| compound | symmetry | system | lab value | functional | remark | result |
|---|---|---|---|---|---|---|
| MgCd2S2Se | Imm2 | at 3 GPa | - | DFT (PBEsol) | - | atomic volume 23.9 A^3/atom |
| CoPd5 | P-62m | - | - | hybrid DFT (HSE06) | doubtful: the run may have ended in a false, metastable or unconverged electronic or spin state | mean density of states in a window of roughly ±0.2 eV centred on EF 0.498 states/eV per atom; spin polarization near EF -58.05 %; maximum local spin moment 2.589 μB |
| CdZn5Se6 | P3m1 | on the lattice of MgZn5Se6 | unstrained CdZn5Se6 (alloy, F-43m): band gap = 2.43 eV (295 K, free-exciton photoluminescence) | GLLB-SC | - | theoretical energy gap 1.89 eV |
| LaAgIn5 | P4/mmm | - | - | PET-OMAD-S (machine-learned potential) | - | bulk elastic modulus 55 GPa |
| MgZnO2 | Pmmn | - | MgZnO2 (alloy, P63mc): band gap = 4.5 eV (film) | hybrid DFT (HSE06) | - | theoretical lowest direct bandgap 4.745 eV |
| TiCoGe | P-62m | uniaxially strained by -3.6% along [11-20] | - | r2SCAN+rVV10 | - | atomic volume 13.2 A^3/atom |
| MnFeAl | P4/nmm | - | - | hybrid DFT (HSE06) | - | theoretical energy gap 0.00 eV |
| Na2LaBiTe3S | Pm | - | - | DFT (PBEsol) | - | direction-averaged optical dielectric constant 9.106; orientationally averaged refractive index in the long-wavelength limit 3.018 |